Computed values

| Crystal | Space group | Case | Functional | Cell volume per atom [Å3/atom] | experiment |
|---|---|---|---|---|---|
| wurtzite CdSe | P63mc | -1.5% uniaxial strain along [0001] | MACE-MPA-0 (machine-learned potential) | 30 | unstrained CdSe (P63mc): volume 28.05 Å³/atom (diffraction) |